Calculated properties

Within hybrid DFT (HSE06), Sr2HfS4 (#55) is found to have a calculated band gap of 2.4 eV.

A (110)-oriented surface of Sr2BN2F (#62) was studied in DFT (r2SCAN), where its surface formation energy equals 0.8 J m⁻².

Within DFT (r2SCAN), MgMn6Sn6 (P6/mmm) is found to have an E_form of the lowest-energy stoichiometric antisite pair of 0.63 eV.

Experimentally, Sr3SiO (Pnma) has a band gap of 0.84 eV (powder, diffuse reflectance). Sr3SiO (#62) was studied in hybrid DFT (HSE06), where its calculated band gap equals 0.7 eV.

Within r²SCAN+D4, Zr2AsTe2 (#166) is found to have a shear modulus of 26 GPa and a Young's modulus E of 63 GPa.

Within r²SCAN+rVV10, ordered Sn0.25Ge0.25Si0.5 (#122) is found to have a ΔHf of 0.1 eV atom⁻¹.

Within r²SCAN+rVV10, TlEr3Te2 (#12) is found to have a ΔHf of -1.2 eV atom⁻¹.

SmYCo4 (#216) was studied in DFT (r2SCAN), where its volume equals 16 Å^3/atom.

Within a search for hops corrected in HSE06 (with a learned potential, which alone relaxed some or all structures), Mn3WO6 (#148) is found to have a HSE06 migration barrier of interstitial Cu along the lowest-energy path of 0.442 eV.

Zr2TiGaC2 (#194) was studied in DFT (r2SCAN), where its magnetic moment equals 0.0 μ_B/atom.

Within DFT (r2SCAN), post-perovskite calcium iridate is found to have a shear modulus of 83 GPa and a Young's modulus E of 215 GPa.

LuMoO4 (#15) was studied in DFT (r2SCAN), where its maximum local moment m_max equals 0.46 μB, its magnetic polarization J equals 0.00 T and its FM stabilisation energy against the most favourable competing order equals -3 meV per magnetic atom.